DFT results

formula  space group  system  method  volume [Å³ per atom]  experiment
NbTi2ZrHfN5  Imm2  uniaxial strain ∥ [010]: +1%  r2SCAN  10.8  -
ordered Ga0.125Al0.875N  Cm  pressurized to 5 GPa  CHGNet 0.3.0 (machine-learned potential)  10.5  -
ordered InP0.5As0.5  P-4m2  -  PET-OMat-S (machine-learned potential)  28.0  -
WTa  Cmmm  +1.2% (001) biaxial strain  PET-OMat-S (machine-learned potential)  17.3  -
IrRuGeSi  P4mm  -1% (001) biaxial strain  PBE  13.7  -
cubic perovskite AlBiO3  -  initially R-3m  MACE-MPA-0 (machine-learned potential)  11.0  -
GaCoCr2  Fm-3m  -  PBE  12.9  -
AlInPAs  Pmm2  -  PBEsol  24.0  -
ReSnSe2Te2  Pm  -  r2SCAN+rVV10  25.8  -
cubic FeLaO3  -  pressurized to 2.5 GPa  MACE-MPA-0 (machine-learned potential)  12.2  FeLaO3 (Pnma) at ambient pressure: volume = 12.11 Å³/atom (diffraction)
ReV3S6Se2  P3m1  -  PBE+D3(BJ)  16.9  -
1T-SnSSe  -  -  PBE+D3(BJ)  24.0  -
rutile GeO2  P42/mnm  pressurized to 6 GPa  PET-MAD-S 1.6 (machine-learned potential)  9.1  GeO2 (P42/mnm) at ambient pressure: volume = 9.20 Å³/atom (diffraction)
TiSrO3  P4mm  +0.8% (001) biaxial strain  MACE-MPA-0 (machine-learned potential)  12.5  unstrained TiSrO3 (Pm-3m): volume = 11.91 Å³/atom (diffraction)
Cd3Zn3S5Se  P3m1  +3% uniaxial strain along [11-20]  LDA  22.2  -
TiSi2TaC4  P3m1  -  MACE-MPA-0 (machine-learned potential)  12.1  -
2H-WS2  -  -  LDA  17.1  volume = 17.68 Å³/atom (diffraction)
LiCaIn2  F-43m  -  RPBE  26.1  -
polar orthorhombic ZrO2  -  -  MACE-MPA-0 (machine-learned potential)  11.8  volume = 11.28 Å³/atom (diffraction)
Mo4Gd2Si3C3  Cmcm  -  PBE+U  14.4  -
PbAl2S4  Cccm  +1% biaxial strain in the (001) plane  PBEsol  22.8  -
TaInSe4  P-6m2  -  optB88-vdW  24.3  -
K2SiF6  Fm-3m  -0.5% (111) biaxial strain  PET-MAD-S 1.6+D3(BJ) (machine-learned potential)  14.0  unstrained K2SiF6 (Fm-3m): volume = 14.99 Å³/atom (diffraction)
ordered MgSe0.75Te0.25  Cm  -1.5% (001) biaxial strain  PBEsol  27.4  -
ordered Cd0.2Zn0.8S  P3m1  +1% (0001) biaxial strain  PBEsol  20.5  -
ordered Zr0.2Ti0.8N  Immm  pressurized to 6 GPa  PBEsol  9.6  -
TaLiNaO2  Cm  -  PBE  12.8  -
Co3ZnN  Pm-3m  -  PBE  10.5  -
CrTiP  P-62m  -  PET-OMat-S (machine-learned potential)  12.8  volume = 12.96 Å³/atom (diffraction)
SiSn  Imm2  +2.4% biaxial strain in the (001) plane  PBE  28.6  -
RuTiO4  Pmn21  uniaxial strain ∥ [001]: -0.75%  PBEsol  10.4  -
Zr2N2S  P63/mmc  uniaxial strain ∥ [1-100]: +3%  PET-MAD-S 1.6 (machine-learned potential)  14.7  unstrained Zr2N2S (P63/mmc): volume = 14.47 Å³/atom (diffraction)